Experimentally, O2Ti (anatase, I41/amd) has a band gap of 3.2 eV (bulk value). baddeleyite-type O2Ti [P2_1/c] was studied in HSEsol, where its calculated band gap equals 3.8 eV.
Within DFT (PBEsol), AsKV [P4/nmm] is found to have a volume of 27 Å³/atom.
ReSSe [R3m] was studied in DFT-LDA, where its density of states within about 0.2 eV of the Fermi level equals 0.682 states/eV per atom and its mean Fermi velocity equals 3.564 10⁵ m/s.
As measured, unstrained BaO3Ti (P4mm) has a smallest direct gap of 3.05 eV (298 K, optical absorption). tetragonal BaO3Ti [P4mm] (under uniaxial strain of -1% in the [100] direction) was studied in GW (G0W0 from PBE), where its calculated smallest direct gap equals 3.762 eV.
Within PBE0, F2OSn2 [C2/m] is found to have a calculated smallest direct gap of 4.157 eV.
When unstrained MnPSe3 (layered rhombohedral, R-3) is measured, the ordered moment is 4.666 μB (powder, for Mn, 15 K, neutron magnetic PDF). MnPSe3 [R-3] (+1.5% shear strain between [11-20] and [1-100]) was studied in rev-vdW-DF2, where its largest spin moment on one atom equals 4.118 μB, its energy relative to the unstrained cell equals 0.449 meV/atom and its shear stress equals 0.423 GPa.
In the lab, unstrained GaN (F-43m) shows a highest zone-centre phonon of 552 cm⁻¹. Within DFT (PBE), zinc-blende GaN [F-43m] ((001) biaxial strain, ε_∥ = +1.5%, ε_⊥ = 0) (remark: without LO-TO splitting) is found to have a highest zone-center phonon frequency of 495 cm-1.
Within DFT (PBE), Ge2HfO8Si [Pmmm] (under 7.5 GPa) is found to have a hole mass (harmonic mean over directions) of 1.762 m_e.
A sheet of Pt2S2SeSnTe3 (uniaxial ε = -1.2% along the shortest lattice translation) was studied in r2SCAN meta-GGA, where its calculated smallest direct gap equals 1.478 eV.
Within PBE+D3(BJ), MoSSe3V [P3m1] ((0001) in-plane biaxial strain of -2%) is found to have a density of states within about 0.2 eV of the Fermi level of 0.342 states/eV per atom, a spin polarisation near the Fermi level of -29.63 %, a largest spin moment on one atom of 0.709 μB, an energy relative to the unstrained cell of 10.19 meV/atom and a mean in-plane stress, positive in tension of -4.453 GPa.
Mo2S3Te5W2 [Pm] (under uniaxial strain of +0.75% in the [100] direction) was studied in PET-MAD-S 1.6+D3(BJ) (machine-learned potential), where its volume equals 23 Å³/atom.
O10Ta3V [Pm] was studied in PET-OMat-S (machine-learned potential), where its lowest optical phonon at the zone centre (negative if imaginary) equals -526.2 cm⁻¹.